Computed values

Task: estimate the PBEsol+D3(BJ) result for rock salt MgO.
Answer: calculated widest band gap in the vicinity of the Fermi level 4.620 eV and calculated E_LUMO − E_HOMO 4.620 eV
Experiment gives MgO (Fm-3m) a band gap of 7.8 eV (magnesia).

Task: estimate the DFT (PBEsol) result for RuCoNiAl6 (11-20) [P3m1, trigonal] (8.1-Å-thick slab).
Answer: workfunction 4.54 eV

Task: estimate the PBE+D3(BJ) result for ordered BiSbSe1.25S0.25Te1.5 [Pm, monoclinic].
Answer: calculated density 7.072 g cm⁻³, average nearest-neighbour interatomic distance 2.959 Å, a-axis length 7.267 Å, length of lattice vector b 4.195 Å, unit-cell edge length c 19.53 Å and β angle of the conventional unit cell 97.16 °

Q: What does DFT (PBE) give for a neutral Si vacancy (VSi) in HfPtSi [Pnma, orthorhombic] (24-atom supercell, referenced to the pure elements)?
A: The E_f is 2.65 eV.

Task: estimate the r2SCAN meta-GGA result for W3Mo2 [I4/mmm].
Answer: average DOS within approximately ±0.2 eV of the Fermi level 0.450 states/eV per atom

Q: What does DFT (PBEsol) give for Se substituting for P in In3NPAs [P3m1] (1 in 4)?
A: The a-axis length is 4.004 Å, the unit-cell edge length c is 9.979 Å, the average bond length at the dopant site (4 nearest neighbors) is 2.672 Å and the ΔV_atom/V_atom is 1.524 %.

Task: estimate the DFT-LDA result for Si substituting for N (site 4 of 4) in In3GaN4 [Pm] (25% Si).
Answer: a-axis length 5.922 Å, length of lattice vector b 3.318 Å, unit-cell edge length c 6.542 Å, average bond length at the dopant site (4 nearest neighbors) 2.487 Å and ΔV_atom/V_atom 14.43 %

Q: What does DFT (PBEsol) give for ordered CsMgBr0.5ClI1.5 [Pm, monoclinic]?
A: The calculated density is 3.994 g cm⁻³, the average nearest-neighbour interatomic distance is 2.873 Å, the a-axis length is 7.770 Å, the length of lattice vector b is 6.587 Å, the unit-cell edge length c is 7.772 Å and the β angle of the conventional unit cell is 117.9 °.

Q: What does DFT (PBE) give for α-quartz GeO2 [P3221, trigonal]?
A: The a-axis length is 5.086 Å, the unit-cell edge length c is 5.788 Å, the calculated density is 4.020 g cm⁻³, the average nearest-neighbour interatomic distance is 1.780 Å and the minimum interatomic distance is 1.780 Å.
Measurements on it find a = 4.98 Å (quartz) and a density of 4.23 g/cm³ (hexagonal, 298 K).

Q: What does MACE-MPA-0 (machine-learned potential) give for V2HfTa2C5 [Imm2, orthorhombic] (remark: without LO-TO splitting)?
A: The ω_max(Γ) is 688 1/cm.

Q: What does PBE+U give for a neutral Li vacancy (VLi) in LiMnNbO4 [P4322, tetragonal] (supercell of 28 atoms)?
A: The net spin magnetic moment per cell is 19 Bohr magnetons and the max. atomic spin moment ms is 4.546 Bohr magnetons.

Q: What does rev-vdW-DF2 give for a two-dimensional structure of TiOCl [Pmmn, orthorhombic] (thickness of 2 layers) (remark: doubtful)?
A: The workfunction is 5.36 eV.

Q: What does r2SCAN meta-GGA give for ordered PdGe0.5Si0.5 (010) [Pmc21, orthorhombic] (12.5-Å-thick slab)?
A: The surface energy is 1.62 J m-2.

Task: estimate the DFT (PBEsol) result for neutral interstitial Al (Al_i) in ordered MgAl0.5In0.5 [P2/m, monoclinic] (supercell of 32 atoms).
Answer: average DOS within approximately ±0.4 eV of the Fermi level 0.393 states/eV per atom

Q: What does r2SCAN meta-GGA give for Fe2Si (001) [I4/mmm, tetragonal] (4.4-Å-thick slab)?
A: The magnetic moment is 1.60 μB/atom.

Task: estimate the rev-vdW-DF2 result for a two-dimensional structure of TaInPI [P3m1, trigonal] (1L).
Answer: energy of cleavage 0.32 J m-2

Q: What does DFT (PBEsol) give for a sheet of HfZrTiSe6?
A: The ionization energy is 5.43 eV.

Task: estimate the DFT (PBEsol) result for YScGeSiO7 [P1, triclinic].
Answer: transverse acoustic velocity vT in polycrystalline form 3.564 km s⁻¹ and elastic-constant Debye temperature TD 511.5 K

Q: What does r2SCAN meta-GGA give for Ru2Pt2NiAl5 (110) [P4mm, tetragonal] (4.4-Å-thick slab)?
A: The calculated VBM–CBM gap is 0.00 eV.

Q: What does DFT (PBEsol) give for rhombohedral Bi (11-20) (6.8-Å-thick slab)?
A: The electron affinity (EA) is 4.35 eV.

Q: What does vdW-DF-cx give for FeNiB (010) [Ima2, orthorhombic] (7.5-Å-thick slab)?
A: The calculated VBM–CBM gap is 0.00 eV.

Task: estimate the HSE06@PBE result for RhTaO4 (110) [I41md, tetragonal] (7.1-Å-thick slab).
Answer: calculated smallest direct gap 2.103 eV

Q: What does DFT (PBE) give for a neutral As vacancy (VAs) in ordered AlP0.5As0.5 [P3m1, trigonal] (supercell of 36 atoms) (remark: doubtful: the moment doesn't fit the electron count, so bands are partly filled on this k-mesh)?
A: The net spin magnetic moment per cell is 0.566 Bohr magnetons and the max. atomic spin moment ms is 0.033 Bohr magnetons.

Task: estimate the DFT (PBEsol) result for rutile TiO2 (100) [P42/mnm, tetragonal] (9.2-Å-thick slab).
Answer: calculated VBM–CBM gap 2.44 eV
Experiment gives bulk TiO2 (rutile, P42/mnm) a band gap of 3.0 eV (direct).

Q: What does DFT (PBEsol) give for ZrTa3C4 [Pm-3m]?
A: The average DOS within approximately ±0.4 eV of the Fermi level is 0.299 states/eV per atom, the arithmetic mean of the Voigt and Reuss shear moduli is 225.6 GPa, the Young's modulus (Voigt–Reuss–Hill average) is 547.2 GPa, the alloy formation enthalpy from the Fm-3m parent compounds TaC and ZrC is -7.368 meV per atom, the Voigt-Reuss-Hill Poisson ratio ν_VRH is 0.213 and the polycrystalline P-wave velocity is 7.036 km s⁻¹.

Q: What does WC give for Ca2InN [Cmcm, orthorhombic]?
A: The volume is 21.4 Å³/atom.
Experimentally, it has a volume of 22.16 Å³/atom (diffraction).

Q: What does DFT-LDA give for the (100) surface of SnSi2CGe2 [Imm2] (3.8 Å film)?
A: The surface energy is 1.00 J m-2.

Q: What does PBEsol+D3(BJ) give for a sheet of Bi2Te3 [R-3m] (1 layer)?
A: The energy of cleavage is 0.82 J m-2.

Q: What does DFT (PBEsol) give for α-Ge (110) (4.0 Å layer with hydrogen surface passivation)?
A: The ionization energy is 4.89 eV.

Q: What does DFT-LDA give for a Nb-on-W substitution (NbW) (site 2 of 2) in ordered W0.5Mo0.5S0.25Se1.75 [P3m1, trigonal] (sublattice concentration 1/6)?
A: The calculated E_LUMO − E_HOMO is 0.000 eV.

Q: What does DFT-LDA give for ordered MgSe0.75Te0.25 (010) [Cm, monoclinic] (8.6-Å-thick slab) (remark: doubtful: it includes the strain energy of another functional's geometry)?
A: The surface energy is 0.50 J m-2.

Task: estimate the DFT (PBEsol) result for a vanadium-on-Ti substitution in BaPbTi2O6 [I4mm, tetragonal] (sublattice concentration 1/6).
Answer: a-axis length 5.548 Å, unit-cell edge length c 8.190 Å, average bond length at the dopant site (5 nearest neighbors) 1.903 Å and ΔV_atom/V_atom -0.665 %